Calculated properties

compound  space group  case  functional  remark  result  observed
ordered Nb₀.₅Ta₀.₅C  P4/mmm  -  rSCAN  -  cell volume per atom 11.2 Å^3/atom  -
TiPdGe  P-62m  -  DFT-PBE  -  average DOS within approximately ±0.2 eV of the Fermi level 0.480 states/eV per atom  -
ordered Sn₀.₂₅Ge₀.₆₂₅Si₀.₁₂₅  P3m1  strained +3.6% in shear between [0001] and [112̄0]  GFN1-xTB (tight binding)  -  strain-induced change in total energy 2.215 meV atom⁻¹; σ_shear 0.759 GPa  -
BrSbTa  -  two-dimensional (2D) nanosheet  MACE-MPA-0 (machine-learned potential)  -  minimum optical phonon frequency ω_min at the Γ point (imaginary modes negative) 65.78 1/cm  -
Mo₃S₃Te₅W  Pm  biaxially strained by -0.8% in the (001) plane  DFT-PBEsol  doubtful  CBM effective mass 0.59 m_0  -
ordered Mg₀.₂₅Zn₀.₇₅S  P3m1  biaxially strained by -1.5% in the (0001) plane  PET-OMat-S (machine-learned potential)  -  cell volume per atom 20.5 Å^3/atom  -
hexagonal cadmium selenide  -  -  DFT-PBE  without LO-TO splitting  ω_max(Γ) 174 1/cm  -
Ta2TiVC4  P2/m  +3% biaxial strain in the (001) plane  LDA (VWN)  -  average DOS within approximately ±0.2 eV of the Fermi level 0.423 states/eV per atom  -
Al₃As₂P  P3m1  -  revPBE+D3  -  mh* (harmonic average over directions) 0.278 m_0  -
Al₂CuNi  P4/mmm  biaxially strained by +1% in the (100) plane  DFT-PBEsol  -  average DOS within approximately ±0.2 eV of the Fermi level 0.224 states/eV per atom; average band velocity magnitude at EF 9.213 10⁵ m/s; strain-induced change in total energy 1.471 meV atom⁻¹; mean biaxial stress (tension positive) 1.878 GPa  -
MoS₂Te₂W  -  two-dimensional (2D) nanosheet, ε_biax = +2% in plane  PET-OMat-S (machine-learned potential)  -  strain-induced change in total energy 9.322 meV atom⁻¹; average in-plane stress (tensile positive) 2.162 N/m  -
AuRbSe  Cmcm  biaxially strained by +1.5% in the (001) plane  DFT-PBEsol  -  εs 8.6  -
AgAs₂CaCo  I4̄m2  biaxially strained by -0.75% in the (110) plane  DFT-PBEsol  not the ground state  εzz (z normal to the (110) plane) 1.031 %  -
AlGaInP₃  Imm2  biaxially strained by +2% in the (001) plane  DFT-PBEsol  -  CBM effective mass 0.16 m_0  -
MoNb  Cmmm  biaxially strained by -1.5% in the (100) plane  DFT-PBEsol  -  unit-cell edge length a 3.234 Å; b-axis length 4.478 Å; cell length c 4.414 Å; crystal density 9.812 g/cm3; mean nearest-neighbor separation 2.736 Å; d_min(Nb–first shell) 2.736 Å  -
ordered TiGa₀.₂₅Al₀.₇₅  Pmmm  -  DFT (LDA)  -  D(EF) 0.894 states/eV per atom  -
Hg2AsI  P3m1  -  PET-MAD-S 1.6 (machine-learned potential)  -  elastic stiffness coefficient c44 2.47 GPa; Poisson's ratio from the Hill-averaged bulk and shear moduli 0.373  -
GeSi₂  C2/m  -  HSE06@PBE  -  calculated minimum vertical band gap 0.933 eV  -
Na4ZrCO6  C2  -  DFT-PBE  -  cell volume per atom 14.7 Å^3/atom  -
Cd3SSe2  Cc  -  DFT-r2SCAN  doubtful: it includes the strain energy of another functional's geometry  energy relative to the ordered Imm2 structure -0.364 meV atom⁻¹  -
zinc-blende gallium antimonide  F4̄3m  -  PET-MAD-S 1.6 (machine-learned potential)  -  bulk modulus B0 49 GPa  bulk modulus = 56.9 GPa (zincblende, elastic constants)
Zr2Pt3S2Se8  P-3m1  +2.4% uniaxial strain along [11-20]  PBE+D3(BJ)  -  cell volume per atom 21.7 Å^3/atom  -
AlCu₂GaO₄  P3̄m1  biaxially strained by +2% in the (0001) plane, cell otherwise fixed  DFT-PBEsol  -  strain-induced change in total energy 8.340 meV atom⁻¹; mean biaxial stress (tension positive) 6.434 GPa  -
indium disilicate  C2/m  biaxially strained by -1% in the (001) plane  DFT-PBEsol  -  unit-cell edge length a 6.567 Å; b-axis length 8.572 Å; cell length c 4.776 Å; crystal density 5.027 g/cm3; mean nearest-neighbor separation 1.721 Å; d_min(In–first shell) 2.116 Å  In2Si2O7 (C2/m): a = 6.626, b = 8.604, c = 4.707 Å (single crystal, 300 K, single-crystal X-ray diffraction, on the paper's own axes); unstrained In2Si2O7 (C2/m): density = 5112 kg/m³, or 5.112 g/cm³
Al₂Cr₂Cs₂O₇  Imm2  -  DFT-r2SCAN  -  magnetization M 0.31 Bohr magnetons per atom  -
C₂Hf₃N₄Nb₃  C2/m  -  DFT-PBEsol  -  average DOS within approximately ±0.4 eV of the Fermi level 0.338 states/eV per atom  -
NbWSe2Te2  P3m1  -3% biaxial strain in the (0001) plane, other dimensions held  PBE+D3(BJ)  -  mean nearest-neighbor separation 2.609 Å; d_min(Nb–first shell) 2.558 Å; distance from Nb to its farthest first-shell neighbor 2.762 Å  -
L10 AuCu  P4/mmm  -  WC  -  average DOS within approximately ±0.2 eV of the Fermi level 0.307 states/eV per atom; average band velocity magnitude at EF 10.66 10⁵ m/s  -
Bi₃SbTe₆  -  two-dimensional (2D) nanosheet, uniaxially strained by +2% along a shortest lattice vector  DFT-PBEsol  -  electron affinity (EA) 4.56 eV  -
Mg₄N₄Zr  P4̄3m  biaxially strained by +1.5% in the (001) plane, cell otherwise fixed  rVV10  -  CBM effective mass 0.36 m_0  -
CoMoO₆Sc₂  C2/m  -  DFT-PBE  doubtful  average DOS within approximately ±0.2 eV of the Fermi level 0.428 states/eV per atom; spin polarization P close to the Fermi level -99.79 %; max. atomic spin moment ms 2.171 Bohr magnetons  -
Li₃Se₂TaTe₂  F4̄3m  -  DFT-r2SCAN  doubtful: it includes the strain energy of another functional's geometry  energy relative to the ordered Cmm2 structure 3.278 meV atom⁻¹  -